First-principles data

Within SevenNet-0 (machine-learned potential), ZrGeO4 (space group Cmmm) (+0.8% biaxial strain in the (010) plane) is found to have an atomic volume of 11.7 Å^3/atom. Experiment gives unstrained ZrGeO4 (I41/a) a volume of 10.41 Å³/atom (diffraction).
Within PET-OMat-S (machine-learned potential), B7NP6 (space group I-4m2) is found to have an atomic volume of 10.9 Å^3/atom.
Ag5AuCu2 (space group I4/mmm) was studied in DFT-PBEsol, where its atomic volume equals 15.4 Å^3/atom.
ordered W0.5Mo0.5S2 (space group P-6m2) was studied in vdW-DF3-opt2, where its atomic volume equals 17.8 Å^3/atom.